Calculations on GeSi (space group P21/m) with DFT-HSE06 yield a calculated widest band gap in the vicinity of the Fermi level of 1.052 eV and a calculated E_LUMO − E_HOMO of 1.052 eV. In the lab, Si0.5Ge0.5 (alloy, amorphous) shows an optical gap of 1.45 eV (film, hydrogenated a-Si,Ge:H, about 50 at.% Ge, glow discharge, Tauc plot). With DFT-HSE06, we obtain for Br5NiRb2 (space group I4mm) (remark: doubtful) a calculated widest band gap in the vicinity of the Fermi level of 1.082 eV. Calculations on bismuth at the zinc position in N6Zn (space group C2) (1 in 6) with AM05 yield a calculated widest band gap in the vicinity of the Fermi level of 1.837 eV and a calculated E_LUMO − E_HOMO of 0.760 eV. With DD-r2SCANH, we obtain for Ba3CaTe4 (space group P2/c) a calculated widest band gap in the vicinity of the Fermi level of 2.715 eV and a calculated E_LUMO − E_HOMO of 2.715 eV. Calculations on a neutral Te-on-Cd antisite (site 4 of 4) in Cd4Zn4S7Te (space group Pm) (32-atom cell) with DFT-r2SCAN yield a calculated widest band gap in the vicinity of the Fermi level of 1.001 eV and a calculated E_LUMO − E_HOMO of 1.001 eV. With HSE12, we obtain for Cd3HgS4 (space group P1) a calculated widest band gap in the vicinity of the Fermi level of 1.994 eV and a calculated E_LUMO − E_HOMO of 1.994 eV. With TASK, we obtain for iron at the gallium position (site 3 of 8) in As7Ga8Sb (space group Pm) (1 in 16) a calculated widest band gap in the vicinity of the Fermi level of 0.336 eV and a calculated E_LUMO − E_HOMO of 0.336 eV. Calculations on tetragonal scheelite BiVO4 (space group I41/a) with optB88-vdW yield a calculated widest band gap in the vicinity of the Fermi level of 2.203 eV and a calculated E_LUMO − E_HOMO of 2.203 eV. With DFT-HSE06, we obtain for thallium at the germanium position in hexagonal GeSb4Te7 (1 in 4) a calculated widest band gap in the vicinity of the Fermi level of 0.405 eV and a calculated E_LUMO − E_HOMO of 0.000 eV. In the lab, GeSb4Te7 (amorphous) shows an optical gap of 0.5 eV (film, optical transmission). Calculations on Ge substituting for Sb in La3SbO3 (space group P-1) (1 in 4) with mTASK (remark: doubtful) yield a calculated widest band gap in the vicinity of the Fermi level of 0.995 eV. Calculations on neutral cadmium on the nickel site in CdF6NiRb2 (space group Fm-3m) (40-atom cell) with DD-PBE0 (remark: not the ground state) yield a calculated widest band gap in the vicinity of the Fermi level of 7.547 eV, a calculated E_LUMO − E_HOMO of 7.547 eV, a M_tot per cell of 6 μB and a largest single-site spin moment (m_max) of 1.827 μB. Calculations on Lu substituting for La in LaY2AlO6 (space group Pmn21) (1 in 4) with RS-DDH yield a calculated widest band gap in the vicinity of the Fermi level of 5.739 eV and a calculated E_LUMO − E_HOMO of 5.739 eV. Calculations on Ba2H6Mg (space group Fm-3m) with SCAN+rVV10 yield a calculated widest band gap in the vicinity of the Fermi level of 2.902 eV and a calculated E_LUMO − E_HOMO of 2.902 eV. With DFT-HSE06, we obtain for sulfur at the selenium position (next to 3 Cd and 1 Zn) in Cd2Se3Zn (space group P31m) (1 in 18) a calculated widest band gap in the vicinity of the Fermi level of 1.759 eV and a calculated E_LUMO − E_HOMO of 1.759 eV. When undoped Cd2Se3Zn (alloy, P63mc) is measured, the band gap is 1.99 eV (295 K, photoluminescence). With r2SCAN+D3(BJ), we obtain for MoS3TeW (space group R3m) a calculated widest band gap in the vicinity of the Fermi level of 0.487 eV and a calculated E_LUMO − E_HOMO of 0.487 eV. With revPBE0, we obtain for Al4MgO7 (space group C2/c) a calculated widest band gap in the vicinity of the Fermi level of 7.042 eV and a calculated E_LUMO − E_HOMO of 7.042 eV. Calculations on selenium at the bromine position (2-fold site) in Br3PbTl (space group Cmcm) (1 in 18) with RS-DDH (remark: doubtful) yield a calculated widest band gap in the vicinity of the Fermi level of 1.998 eV. Calculations on a neutral missing gallium atom (site 1 of 6) in As2Ga6P3Sb (space group Pmm2) (24-atom cell) with DFT-HSE06 yield a calculated widest band gap in the vicinity of the Fermi level of 0.857 eV and a calculated E_LUMO − E_HOMO of 0.000 eV. Calculations on potassium at the cesium position in CoCs2FS2 (space group P-3m1) (1 in 8) with HISS yield a calculated widest band gap in the vicinity of the Fermi level of 2.599 eV and a calculated E_LUMO − E_HOMO of 2.599 eV. Calculations on calcium at the gallium position in rock-salt GaN (1 in 16) with DFT-r2SCAN yield a calculated widest band gap in the vicinity of the Fermi level of 0.827 eV and a calculated E_LUMO − E_HOMO of 0.000 eV. Experimentally, undoped GaN (2H, P63mc) has a band gap of 3.44 eV (direct). With r2SCAN+rVV10+SOC, we obtain for Bi substituting for Se (6-fold site) in BaScCuSe3 (space group Cmcm) (1 in 18) a calculated widest band gap in the vicinity of the Fermi level of 0.360 eV and a calculated E_LUMO − E_HOMO of 0.000 eV. With DFT-HSE06, we obtain for a neutral missing rubidium atom in C2O6RbTl (space group R-3) (40-atom cell) a calculated widest band gap in the vicinity of the Fermi level of 3.009 eV, a calculated E_LUMO − E_HOMO of 0.000 eV, a M_tot per cell of 1 μB and a largest single-site spin moment (m_max) of 0.064 μB. With optB88-vdW, we obtain for stannite-type CdCu2SnTe4 a calculated widest band gap in the vicinity of the Fermi level of 0.470 eV and a calculated E_LUMO − E_HOMO of 0.000 eV. Calculations on a neutral missing niobium atom in Br9Cs5Nb2S4 (space group Immm) (40-atom cell) with DFT-HSE06 yield a calculated widest band gap in the vicinity of the Fermi level of 1.409 eV, a calculated E_LUMO − E_HOMO of 1.409 eV, a M_tot per cell of 1 μB and a largest single-site spin moment (m_max) of 0.341 μB.